Computed values

With r2SCAN meta-GGA, we obtain for TaV5Rh2 (P-4m2, no. 115) (+2% biaxial strain in the (001) plane) a unit-cell parameter a of 4.903 Å, a c lattice constant of 4.817 Å, a ρ of 9.197 g/cm3, a mean nearest-neighbor separation of 2.485 Å, a shortest center-to-vertex distance in the Rh coordination polyhedron of 2.680 Å and a longest Rh bond length in the first coordination shell of 2.739 Å.
With r2SCAN+D3(BJ), we obtain for Nb2CS2 (R-3m, no. 166) a unit-cell parameter a of 3.277 Å, a c lattice constant of 25.45 Å, a ρ of 5.514 g/cm3, a mean nearest-neighbor separation of 2.335 Å, a shortest center-to-vertex distance in the Nb coordination polyhedron of 2.234 Å and a longest Nb bond length in the first coordination shell of 2.485 Å. Experimentally, it has a = 3.274, c = 25.465 Å (diffraction).
With GGA-PBEsol, we obtain for UCoAl (P-62m, no. 189) (+2.25% biaxial strain in the (0001) plane) a unit-cell parameter a of 6.586 Å, a c lattice constant of 3.899 Å, a ρ of 11.02 g/cm3, a mean nearest-neighbor separation of 2.603 Å, a shortest center-to-vertex distance in the Al coordination polyhedron of 2.490 Å and a longest Al bond length in the first coordination shell of 3.109 Å. Measurements on unstrained UCoAl (Fe2P type, P-62m) find a = 6.677 Å.
With r2SCAN+D3(BJ), we obtain for magnesium indium sulfide (P6_3mc, no. 186) (-0.5% uniaxial strain along [1-100]) a unit-cell parameter a of 3.957 Å, a c lattice constant of 23.96 Å, a ρ of 3.894 g/cm3, a mean nearest-neighbor separation of 2.471 Å, a shortest center-to-vertex distance in the Mg coordination polyhedron of 2.363 Å and a longest Mg bond length in the first coordination shell of 2.605 Å. In the lab, unstrained MgIn2S4 (spinel, Fd-3m) shows a density of 4.132 g/cm³ (X-ray density).